{"formula": "lithium tantalum niobium oxide (Li2TaNbO6)", "sg": "R-3, No. 148", "case": "under uniaxial strain of +2.4% in the [1-100] direction, other dimensions fixed", "xc": "HSE06@PBE", "theoretical Eg [eV]": 4.63}
{"formula": "hafnium tin titanium oxide (HfSn2TiO8)", "sg": "C2/m, No. 12", "xc": "r²SCAN0", "theoretical Eg [eV]": 4.90}
{"formula": "Al3InN4", "sg": "Pm-3m", "xc": "HSE", "theoretical Eg [eV]": 3.21}
{"formula": "BaMoS3", "sg": "P63/mmc", "xc": "PW91", "theoretical Eg [eV]": 0.00}
{"formula": "tin oxide (SnO)", "case": "2D sheet, uniaxial ΔL/L0 = +1% along the in-plane direction orthogonal to a shortest lattice vector", "xc": "rSCAN", "remark": "doubtful: it relaxed to a cell whose proportions differ from the given one's by over 8%", "theoretical Eg [eV]": 2.91}
{"formula": "MoS2Se2W", "sg": "P3m1, No. 156", "case": "(0001) biaxial strain, ε∥ = -4.5%, ε⊥ = 0", "xc": "GW (G₀W₀@PBE)", "theoretical Eg [eV]": 1.15, "measured": "MoS2Se2W (alloy, P63/mmc): optical gap = 1.74 eV (nanostructure, UV-Vis absorbance)"}
{"formula": "hexagonal diamond Si", "sg": "P63/mmc", "xc": "HSE", "theoretical Eg [eV]": 1.05, "measured": "band gap = 1.2 eV (4-layer polytype, optical transmission)"}
{"formula": "BiSbSeTe2", "sg": "R3m, No. 160", "case": "biaxially strained by -0.75% in the (0001) plane", "xc": "PBE+D3(BJ)", "remark": "doubtful: the gap is so narrow that the bands may be crossed or inverted", "theoretical Eg [eV]": 0.14}
{"formula": "anti-CdCl2-type Cs2O", "sg": "R-3m", "case": "-2.25% biaxial strain in the (0001) plane, other dimensions held", "xc": "revPBE+D3(BJ)", "theoretical Eg [eV]": 1.33, "measured": "unstrained Cs2O (R-3m): band gap = 2.0 eV"}
{"formula": "zinc oxide (ZnO)", "xc": "GW (G₀W₀@PBE)", "theoretical Eg [eV]": 1.97, "measured": "band gap = 3.2 eV (bulk)"}
{"formula": "Ta2NbRu3 intermetallic", "sg": "P4/mmm, No. 123", "case": "+0.75% shear deformation between [100] and [001]", "xc": "GGA-PBEsol", "theoretical Eg [eV]": 0.00}
{"formula": "Ag2CuSn intermetallic", "sg": "P-6m2, No. 187", "xc": "DFT-LDA", "theoretical Eg [eV]": 0.00}
{"formula": "vanadium cobalt nickel silicide (VCoNiSi3)", "sg": "R3m, No. 160", "case": "+3.6% uniaxial deformation along [0001]", "xc": "BLYP", "theoretical Eg [eV]": 0.00}
{"formula": "mercury bismuth bromide (Hg2BiBr)", "sg": "R-3m, No. 166", "xc": "PBEsol+D3(BJ)", "theoretical Eg [eV]": 0.00}
{"formula": "CsPbCl3", "sg": "Pm-3m", "case": "on the lattice of CsHgCl3", "xc": "PBE0", "theoretical Eg [eV]": 2.49}
{"formula": "sodium copper bromide (Na2CuBr3)", "sg": "P-3m1, No. 164", "xc": "HSE", "theoretical Eg [eV]": 3.24}
{"formula": "MgZnO2", "sg": "P3m1", "xc": "GW (G₀W₀@PBE)", "theoretical Eg [eV]": 3.56, "measured": "Mg0.5Zn0.5O (alloy): band gap = 4.5 eV (film)"}
{"formula": "strontium hafnium zirconium nitride (Sr2HfZrN4)", "sg": "C2/m, No. 12", "case": "+3% uniaxial deformation along [100]", "xc": "vdW-DF-C09", "remark": "doubtful: the gap is so narrow that the bands may be crossed or inverted", "theoretical Eg [eV]": 0.07}
{"formula": "Mg3CdO4", "sg": "Pm-3m", "case": "-1% biaxial strain in the (001) plane", "xc": "GLLB-SC", "theoretical Eg [eV]": 2.88}
{"formula": "BrIRb2", "sg": "P4/mmm, No. 123", "case": "with the lattice vectors of Cs2BrI", "xc": "r²SCAN", "theoretical Eg [eV]": 3.61}
{"formula": "IrPt", "sg": "P-3m1", "xc": "vdW-DF-cx", "theoretical Eg [eV]": 0.00}
{"formula": "GeSi3O8", "sg": "C2", "case": "-2% biaxial strain in the (001) plane", "xc": "HSE06@PBE", "theoretical Eg [eV]": 6.58}
{"formula": "C10GeSi8Sn", "sg": "Pm, No. 6", "xc": "HSE06@PBE", "theoretical Eg [eV]": 1.94}
{"formula": "Ge3Si", "sg": "P-6m2", "case": "+1% uniaxial strain along [0001]", "xc": "GGA-PBEsol", "remark": "doubtful: the gap is so narrow that the bands may be crossed or inverted", "theoretical Eg [eV]": 0.06}